Simulation summary

CaF2 in Fm-3m was studied in r2SCAN+D3 (remark: of the electrons alone, at long wavelengths), where its refractive index (RI) equals 1.48 and its linear birefringence equals 0.000. Experiment gives it a refractive index of 1.434 (fluorite, visible light). Experiment gives CaF2 (Fm-3m) a size of the birefringence of 0.0025 (evaporated film, from columnar microstructure, optic axis normal to film).
rocksalt EuS in Fm-3m was studied in r2SCAN+rVV10, where its incompressibility equals 57 GPa. Experiment gives it a bulk modulus of 61.5 GPa (NaCl-type (B1), X-ray diffraction under pressure).
Cr2SiO4 in Fddd was studied in LAK, where its Cr spin moment equals 2.96 μB.
KNbO3 in Pm-3m was studied in HSEsol, where its theoretical minimum direct band gap equals 3.56 eV.
Within revPBE, Heusler Rh2MnGe in Fm-3m is found to have a Rh spin moment of 0.00 μB and a Mn spin moment of 3.63 μB.
BiCuOSe in P4/nmm (on the r2SCAN structure) was studied in HSE06 with spin-orbit coupling, where its theoretical energy gap equals 0.72 eV. In the lab, BiCuOSe (P4/nmm) shows a band gap of 0.8 eV (ZrSiCuAs type, indirect).
K2Mo2O7 in P-1 was studied in LDA (remark: of the electrons alone, at long wavelengths), where its refractive index (RI) equals 1.91 and its linear birefringence equals 0.271.
RbTbSe2 in R-3m (on the r2SCAN+rVV10 structure) was studied in r2SCAN0 (remark: 4f levels left out), where its theoretical minimum direct band gap equals 4.45 eV.
Within B3LYP, MnGa4 in Im-3m is found to have a formation energy per atom of -0.05 eV/atom.
Within rVV10, orthorhombic CsPbBr3 (remark: it relaxed far from the starting structure) is found to have a theoretical energy gap of 2.05 eV.
Within HSEsol, Pd2In3 in P-3m1 is found to have an a-axis length of 4.517 Å and a lattice parameter c of 5.483 Å. When it is measured, a = 4.535, c = 5.512 Å (D5_13).
Within BLYP, rocksalt NbN is found to have an a-axis length of 4.479 Å. In the lab, it shows a = 4.41 Å (NaCl type (B1)).